Calculated properties

PBEsol run on copper rhodium selenide Cu2RhSe4 (P2/m), P_Se center (next to 2 Cu and 2 Rh), 1 of 16 replaced finished: energy of substitution = 0.43 eV
TM run on Mg2O4Si (Cmc21), Mn_Mg center (6-fold site), 1 of 12 replaced finished: calculated widest DOS gap near the Fermi level E_F = 2.116 eV, calculated HOMO-LUMO energy gap ΔE_HL = 2.116 eV; vs measured: undoped Mg2O4Si (forsterite, Pnma): band gap = 7.8 eV
r2SCAN run on As2In4NP (P-42m), Si_As center, 1 of 8 replaced finished: energy of substitution = 1.77 eV
r2SCAN run on CSi2Sn (Fmm2) finished: calculated E_g = 0.00 eV
PBEsol run on Ta2NbW3 intermetallic (Cmmm) finished: density of states within about 0.4 eV of the Fermi energy = 0.699 states/eV per atom
PBEsol run on gadolinium oxide Gd2O3, (0001)-oriented film, about 12 Å thick, with sulfur in place of the outermost oxygen finished: electron affinity χ = 5.58 eV
r2SCAN0 run on 3R-CCuNS finished: calculated widest DOS gap near the Fermi level E_F = 4.453 eV, calculated HOMO-LUMO energy gap ΔE_HL = 4.453 eV; vs measured: band gap = 3.6 eV (beta, hexagonal (rhombohedral), powder, UV-visible absorption)
HSE12s run on hafnium tantalum silicide HfTa4Si3 (I4/mcm), (100) slab, t_film = 10.0 Å finished: density of states within about 0.2 eV of the Fermi energy = 0.594 states/eV per atom